First-principles data

Within r2SCAN+U, CaCu3O4 (Pm-3n) is found to have a maximum local magnetic moment of 0.59 μB, a saturation magnetization of 0.00 T and a magnetic energy difference ΔE = E_other − EFM (lowest-energy other order) of -74 meV per magnetic atom.
Within r2SCAN0, Ag8Bi7RuF32 (I4/mmm) (remark: the magnetic order is undecided) is found to have a maximum local magnetic moment of 3.69 μB and a saturation magnetization of 0.08 T.
CoGeAs (Pmn21) was studied in r2SCAN (remark: the magnetic order is undecided), where its maximum local magnetic moment equals 0.35 μB, its saturation magnetization equals 0.06 T, its magnitude of the spin polarisation of the Fermi-level density of states equals 17 % and its magnetic energy difference ΔE = E_other − EFM (lowest-energy other order) equals 1 meV per magnetic atom.
CoIn16Si15O48 (P312) was studied in HSE06 (remark: the magnetic order is undecided), where its maximum local magnetic moment equals 0.92 μB and its saturation magnetization equals 0.01 T.
Within r2SCAN, Ce3Mn4Ge4 (Immm) (remark: the magnetic order is undecided) is found to have a maximum local magnetic moment of 3.80 μB, a saturation magnetization of 0.00 T and a magnitude of the spin polarisation of the Fermi-level density of states of 0.00 %.
KLi3Fe(C2O4)3 (R-3c) was studied in r2SCAN+U (remark: the magnetic order is undecided), where its maximum local magnetic moment equals 3.50 μB, its saturation magnetization equals 0.17 T and its magnetic energy difference ΔE = E_other − EFM (lowest-energy other order) equals 0.0 meV per magnetic atom.
Within r2SCAN, Sr8Ga7 (P2_13) (remark: the magnetic order is undecided) is found to have a maximum local magnetic moment of 0.08 μB, a saturation magnetization of 0.07 T and a magnitude of the spin polarisation of the Fermi-level density of states of 1 %.
Within r2SCAN, La31V (P4/mmm) is found to have a maximum local magnetic moment of 3.49 μB, a saturation magnetization of 0.00 T, a magnitude of the spin polarisation of the Fermi-level density of states of 0.00 % and a magnetic energy difference ΔE = E_other − EFM (lowest-energy other order) of -515 meV per magnetic atom.
rutile chromium dioxide was studied in r2SCAN+U, where its maximum local magnetic moment equals 1.91 μB, its saturation magnetization equals 0.82 T, its magnitude of the spin polarisation of the Fermi-level density of states equals 100 % and its magnetic energy difference ΔE = E_other − EFM (lowest-energy other order) equals 167.3 meV per magnetic atom. In the lab, it shows a saturation magnetisation of 0.647 T (298 K).
Within r2SCAN, Hf4N3 (R3m) is found to have a maximum local magnetic moment of 0.10 μB, a saturation magnetization of 0.09 T and a magnitude of the spin polarisation of the Fermi-level density of states of 69 %.
Within r2SCAN+U, MgFeSiO4 olivine is found to have a maximum local magnetic moment of 3.46 μB, a saturation magnetization of 0.00 T and a magnetic energy difference ΔE = E_other − EFM (lowest-energy other order) of -13 meV per magnetic atom.
La4NiMnTi2O12 (P-1) was studied in r2SCAN+U, where its maximum local magnetic moment equals 4.15 μB, its saturation magnetization equals 0.00 T and its magnetic energy difference ΔE = E_other − EFM (lowest-energy other order) equals -4 meV per magnetic atom.
Within r2SCAN+rVV10, YTiSi (P4/nmm) is found to have a maximum local magnetic moment of 0.69 μB, a saturation magnetization of 0.04 T, a magnitude of the spin polarisation of the Fermi-level density of states of 22 % and a magnetic energy difference ΔE = E_other − EFM (lowest-energy other order) of -5 meV per magnetic atom.
Within r2SCAN+U+rVV10, cesium tetrachloromanganate(II) (I4/mmm) is found to have a maximum local magnetic moment of 4.47 μB, a saturation magnetization of 0.00 T and a magnetic energy difference ΔE = E_other − EFM (lowest-energy other order) of -27 meV per magnetic atom. Experiment gives it an ordered moment of 4.9 μB (α (low-temperature, K2NiF4 type), for Mn, 4.2 K, neutron diffraction).
Within r2SCAN, PrCo2P2 (I4/mmm) (remark: 4f moments left out) is found to have a maximum local magnetic moment of 0.84 μB, a saturation magnetization of 0.26 T, a magnitude of the spin polarisation of the Fermi-level density of states of 10 % and a magnetic energy difference ΔE = E_other − EFM (lowest-energy other order) of 6 meV per magnetic atom. Experimentally, it has an ordered moment of 2.75 μB (for Pr, 1.5 K, powder neutron diffraction).
Within r2SCAN, V2CN (R-3m) is found to have a maximum local magnetic moment of 0.51 μB, a saturation magnetization of 0.00 T, a magnitude of the spin polarisation of the Fermi-level density of states of 0.00 % and a magnetic energy difference ΔE = E_other − EFM (lowest-energy other order) of -6 meV per magnetic atom.